Simulation summary

Mg2Cd5STe6 (Cm), [010] axis strained uniaxially by +1%
functional: PET-OMAD-S (machine-learned potential)
volume: 32.5 Å³ per atom

BaZrTi2O7 (C2)
functional: HSE06
volume: 15.3 Å³ per atom

Nb3MoRu2 (P4/mmm), [001] axis strained uniaxially by +1.5%
functional: PET-OMAD-S (machine-learned potential)
volume: 15.8 Å³ per atom

CsY2TlTe4 (P-6m2), biaxially strained by +2.4% in the (0001) plane
functional: HSE06
volume: 38.3 Å³ per atom

ordered In0.5Ga0.5P0.5Sb0.5 (R3m)
functional: r²SCAN
volume: 27.4 Å³ per atom

chromium diarsenide (P63/mmc)
functional: mBEEF
volume: 16.7 Å³ per atom

zirconium monotelluride (I41md)
functional: SCAN0
volume: 23.6 Å³ per atom
experiment: ZrTe (P-6m2): volume = 23.68 Å³/atom (diffraction)

Ti2Fe2Ir2SnAl (P-4m2), [110] axis strained uniaxially by -3%
functional: MACE-MPA-0 (machine-learned potential)
volume: 14.2 Å³ per atom